[PBEsol] D022 titanium trialuminide, at 4.5 GPa: volume = 15.0 Å³/atom
[HSE06@PBE] CaPb3I8, sheet, +3% biaxial strain in its plane: electron affinity = 3.74 eV
[PBE+D3(BJ)] tetragonal LaOBiSe2 (P4/nmm), on the lattice of LaOBiS2 (remark: without LO-TO splitting): top optical phonon = 475 cm-1
[PBE] tetragonal TiHfPb2O6 (P4mm), +1% biaxial strain in the (001) plane: calculated band gap = 2.43 eV
[PBEsol] cubic TaPbSbO6 (F-43m): mean electron mass = 0.35 m_e
[PBEsol] tetragonal Hf2CaBaO6 (P4/mmm) (remark: doubtful): hole mass (harmonic mean over directions) = 1.201 m_e
[LDA] monoclinic GaIn4BSb6 (Cm): density of states within about 0.4 eV of the Fermi level = 0.100 states/eV per atom
[HSE06@PBE] In3GaSe4 (P3m1), +1% biaxial strain in the (0001) plane: calculated band gap = 0.68 eV
[PBEsol] orthorhombic Si2CGe (Pmn2_1), +0.75% biaxial strain in the (001) plane: longest distance from C to its first shell of neighbours = 1.985 Å, strain normal to the (001) plane = -0.281 %
[vdW-DF-cx] NaLiFe2F6 (Amm2), spins ferromagnetic: volume = 10.9 Å³/atom
[r2SCAN+D3(BJ)] rhombohedral Al2TeSe (R3m): energy of formation = -0.58 eV/atom
[PET-OMat-S (machine-learned potential)] RuCo2NiSi8 (R3m): volume = 13.5 Å³/atom
[PET-OMAD-S (machine-learned potential)] hexagonal Ga2SrP2 (P6_3/mmc) (remark: without LO-TO splitting): top optical phonon = 309 cm-1
[vdW-DF] trigonal AlNi2 (P-3m1) (remark: doubtful: it includes the strain energy of another functional's geometry): energy of formation = -0.48 eV/atom
[PBE] orthorhombic Co3Li2B2 (Pbam): volume = 9.1 Å³/atom
[PET-OMat-S (machine-learned potential)] trigonal Bi2AlGa (P3m1), on the lattice of GaAlSb2: lowest optical phonon at the zone centre (negative if imaginary) = 19.34 cm⁻¹
[LDA] tetragonal ZnMgO2 (P-4m2), +3.6% shear strain between [100] and [001]: energy relative to the unstrained cell = 3.396 meV/atom, shear stress = 2.640 GPa
[r2SCAN+D3(BJ)] orthorhombic tantalum pentoxide (Ta2O5) (Pmmn), -1.5% biaxial strain in the (100) plane, other dimensions held: hole mass (harmonic mean over directions) = 2.109 m_e
[MACE-MPA-0 (machine-learned potential)] Bi2FeSe4, atomically thin sheet, +3% biaxial strain in its plane: energy relative to the unstrained cell = 11.35 meV/atom, mean in-plane stress, positive in tension = 2.920 N/m
[HSEsol] NaSbSeTe, atomically thin sheet, -1.2% uniaxial strain along a shortest lattice vector: electron affinity = 4.35 eV
[LDA] monoclinic arsenic triselenide (As2Se3) (C2/m), -2% uniaxial strain along [001]: mean electron mass = 0.20 m_e; vs experiment: unstrained As2Se3 (phase not stated): electron mass 0.36 m_e
[r2SCAN] SrInAl2As (P3m1): volume = 25.8 Å³/atom
[PBEsol] orthorhombic VZrHf2 (Imm2), +1% biaxial strain in the (001) plane, other dimensions held: net moment = 0.49 μB/atom
[PBEsol] cubic lead zirconate: volume = 14.2 Å³/atom; vs experiment: PbZrO3 (Pbam): volume 14.25 Å³/atom (300 K, diffraction)